r²SCAN gives Pt4Fe3V2 (C2/m, monoclinic) a 11 component of the elastic stiffness tensor in Voigt notation of 343 GPa, a 12 component of the elastic stiffness tensor in Voigt notation of 161 GPa, a 13 component of the elastic stiffness tensor in Voigt notation of 117 GPa, a 22 component of the elastic stiffness tensor in Voigt notation of 281 GPa, a 23 component of the elastic stiffness tensor in Voigt notation of 164 GPa and a 33 component of the elastic stiffness tensor in Voigt notation of 323 GPa.
r²SCAN+rVV10 predicts that Cs2Tl2MgBr6 (C2/m) has an effective mass of electrons along the crystallographic b axis of 0.51 m0, an effective electron mass at 16° to the [101] direction of 0.62 m0 and an effective electron mass at 2° to the [10−1] direction of 1.6 m0.
r²SCAN predicts that YbRh2Si2 (I4/mmm) has an imaginary part of the interband dielectric function at 0.5 eV of 62, an imaginary part of the interband dielectric function at 0.75 eV of 50, an imaginary part of the interband dielectric function at 1 eV of 31, an imaginary part of the interband dielectric function at 1.25 eV of 34, an imaginary part of the interband dielectric function at 1.5 eV of 22 and an imaginary part of the interband dielectric function at 2 eV of 16.
r²SCAN predicts that Pt8La3Sr (R3m, rhombohedral) has a σ_abs/V for a small spherical nanoparticle in water at λ = 400–700 nm of 14 μm²/μm³ and a σ_abs/V for a small spherical nanoparticle in water at λ = 700–1350 nm of 4.4 μm²/μm³.
r²SCAN predicts that Cd2PdLa (Cmcm, orthorhombic) has a 44 component of the elastic stiffness tensor in Voigt notation of 36.3 GPa, a 55 component of the elastic stiffness tensor in Voigt notation of 51.6 GPa and a 66 component of the elastic stiffness tensor in Voigt notation of 27.0 GPa.
r²SCAN+U predicts that MnTiB2O6 (R-3, rhombohedral) has a Pugh's ratio B/G of 1.98, a longitudinal wave speed c_L of 8.24 km/s, a sound velocity v_T (shear mode) of 4.53 km/s, an average acoustic velocity of 5.05 km/s, a Debye temp. of 708 K and a lower limit of lattice thermal conductivity of 2.1 W/(m K).
r²SCAN gives CuVSi2 (P4/nmm, tetragonal) a magnitude of C_Q(Cu) of 9.93 MHz and a Cu NQR frequency ν_NQR (highest line) of 4.97 MHz.
r²SCAN predicts that BiPd (P21/c, monoclinic) (remark: metallic, and in good metals electrons carry most of the heat) has a Pugh's ratio B/G of 3.94, a longitudinal wave speed c_L of 3.28 km/s, a sound velocity v_T (shear mode) of 1.43 km/s, an average acoustic velocity of 1.61 km/s, a Debye temp. of 173 K and a lower limit of lattice thermal conductivity of 0.44 W/(m K). As measured, BiPd (monoclinic alpha-BiPd, P21) has a Debye temperature of 163 K (single crystal, calorimetric, heat capacity fit).
r²SCAN predicts that Ru2MgY2 (C2/c, monoclinic) has an average Bader charge of Y of 1.52 e, an average Bader charge of Mg of 1.37 e and an average Bader charge of Ru of -2.20 e.
r²SCAN predicts that AlZrHfSc (Pmmm, orthorhombic) has a N(E_F) of 0.89 per eV per atom.
r²SCAN+rVV10 gives K2Cr2SiSe6 (C2/m) an average electron effective mass of 2.20 m0.
r²SCAN+rVV10 predicts that Rb2CdBr2Cl2 (I4/mmm) has an average electron effective mass of 0.47 m0.
r²SCAN+rVV10 gives Tl2PbHgI6 (P1) a thallium 6s occupation number per atom of 2.0, a band center ε_6s − E_VBM of occupied Tl states of -3.99 eV, a thallium 6p occupation number per atom of 0.9, a lead 6s occupation number per atom of 2.0, a band center ε_6s − E_VBM of occupied Pb states of -6.92 eV and a lead 6p occupation number per atom of 1.6.
r²SCAN+rVV10 predicts that MnK3S3 (P21/c, monoclinic) has a formation energy of -1.3 eV per atom.
r²SCAN+rVV10 predicts that Bi2OS2 (Ibam, orthorhombic) has a shear modulus μ of 20.8 GPa, a modulus of elasticity in tension of 55.0 GPa, a negative ratio of transverse to axial strain of 0.32, a crystal density of 7.64 g/cm^3, a hydrostatic bulk modulus of 49.5 GPa and an A^U of 2.4.
r²SCAN gives NaYS2O8 (P21/m, monoclinic) an average electron effective mass of 2.80 m0.